[DFT (PBEsol)] WScN3 (Ama2, no. 40): static permittivity = 28.7
[DFT (PBEsol)] trilayer nickelate La438 (remark: doubtful): energy of formation = -2.49 eV per atom
[r2SCAN+rVV10] Mg2CaP2O8 (P-3, no. 147): computed smallest direct gap = 5.569 eV
[CHGNet 0.3.0 (machine-learned potential)] ordered Hf0.5Zr0.25Ti0.25O2 (Cmm2, no. 35), +2.4% equibiaxial strain in (001), other strain components zero: energy relative to the unstrained cell = 19.28 meV/atom, mean in-plane stress, positive in tension = 9.922 GPa
[hybrid DFT (HSE06)] PtIr (P4/nmm, no. 129): volume = 14.6 Å³ per atom
[rev-vdW-DF2] Na2H2ClF3 (Pm), +1.5% biaxial strain in the (001) plane: computed band gap = 4.62 eV
[DFT (LDA)] cubic germanium monoselenide: computed band gap = 0.00 eV [experiment: GeSe (Pnma): band gap = 1.0 eV (single crystal, optical absorption)]
[DFT (r2SCAN)] In2AlIr3Ru3Zr3 (Imm2, no. 44): volume = 16.4 Å³ per atom